Simulation summary

- La2Cd2AsPO2 (space group P4mm): HSE computed direct band gap 1.97 eV, computed E<sub>gap</sub> with SO coupling 1.90 eV
- CuPO3F·2H2O (space group P21/c): HSE computed direct band gap 4.37 eV
- triclinic C<sub>13</sub>H<sub>10</sub>BrClN<sub>2</sub>PdS (space group P-1, #2): HSE computed direct band gap 2.33 eV, computed E<sub>gap</sub> with SO coupling 2.30 eV
- monoclinic ScYO<sub>2</sub>Te (space group P2<sub>1</sub>/m, #11): HSE computed direct band gap 2.93 eV, computed E<sub>gap</sub> with SO coupling 1.94 eV, computed min. direct gap (incl. SOC) 2.83 eV
- orthorhombic FeI<sub>2</sub>Br (space group Imm2, #44): HSE computed direct band gap 1.70 eV, computed E<sub>gap</sub> with SO coupling 1.42 eV
- hexagonal ZrSe<sub>2</sub> (space group P-6m2, #187): HSE computed direct band gap 1.69 eV, computed E<sub>gap</sub> with SO coupling 0.42 eV, computed min. direct gap (incl. SOC) 1.65 eV [experiment: ZrSe2 (P-3m1): smallest direct gap = 1.61 eV; ZrSe2 (phase not stated): band gap = 1.2 eV (single crystal, 298 K, indirect, E perpendicular to c, optical transmission)]
- tetragonal PbSrBr<sub>2</sub>F<sub>2</sub> (space group P4mm, #99): r²SCAN computed direct band gap 3.80 eV, computed E<sub>gap</sub> with SO coupling 3.25 eV
- cubic Na<sub>4</sub>Al<sub>3</sub>Si<sub>3</sub>O<sub>12</sub>BH<sub>4</sub> (space group P-43n, #218): r²SCAN computed direct band gap 5.67 eV
- monoclinic C<sub>13</sub>H<sub>13</sub>Cl<sub>2</sub>NO (space group P2<sub>1</sub>, #4): r2SCAN+rVV10 computed direct band gap 3.88 eV
- monoclinic PdCuP<sub>2</sub>O<sub>7</sub> (space group C2, #5): r2SCAN+U computed direct band gap 1.38 eV
- orthorhombic MnCeBa<sub>2</sub>S<sub>5</sub> (space group Cmc2<sub>1</sub>, #36): HSE computed direct band gap 1.52 eV
- ZnP2S6 (space group C2/c): HSE computed direct band gap 3.05 eV, computed E<sub>gap</sub> with SO coupling 3.05 eV
- orthorhombic CrSr<sub>3</sub>N<sub>4</sub> (space group Pbca, #61): r²SCAN computed direct band gap 1.85 eV
- rhombohedral TaNa<sub>3</sub>Se<sub>3</sub>S (space group R3m, #160): HSE computed direct band gap 3.86 eV, computed E<sub>gap</sub> with SO coupling 3.65 eV, computed min. direct gap (incl. SOC) 3.81 eV
- monoclinic SnPbAg<sub>2</sub>F<sub>8</sub> (space group P2/m, #10): HSE computed direct band gap 3.85 eV, computed E<sub>gap</sub> with SO coupling 3.59 eV, computed min. direct gap (incl. SOC) 3.74 eV
- monoclinic Sr<sub>3</sub>As<sub>2</sub>O<sub>8</sub> (space group P2<sub>1</sub>/c, #14): r²SCAN computed direct band gap 4.61 eV
- orthorhombic AlMgH<sub>5</sub> (space group C222<sub>1</sub>, #20): HSE computed direct band gap 4.62 eV, computed E<sub>gap</sub> with SO coupling 4.39 eV
- CsFeIO6 (space group P312): HSE computed direct band gap 1.50 eV, computed E<sub>gap</sub> with SO coupling 1.50 eV
- triclinic SnPuCsF<sub>6</sub> (space group P1, #1): HSE computed direct band gap 3.74 eV
- tetragonal NpInRbCl<sub>6</sub> (space group P4<sub>2</sub>nm, #102): HSE computed direct band gap 2.41 eV
- monoclinic Ca<sub>5</sub>SrSb<sub>4</sub> (space group C2/m, #12): HSE computed direct band gap 0.92 eV, computed E<sub>gap</sub> with SO coupling 0.81 eV, computed min. direct gap (incl. SOC) 0.90 eV
- monoclinic Co<sub>5</sub>Ca<sub>6</sub>O<sub>15</sub> (space group C2, #5): HSE computed direct band gap 2.62 eV
- rhombohedral KBaYB<sub>2</sub>O<sub>6</sub> (space group R3m, #160): HSE computed direct band gap 5.79 eV, computed E<sub>gap</sub> with SO coupling 5.79 eV
- Tl3CeBr2Cl6 (space group P2/m): HSE computed direct band gap 1.02 eV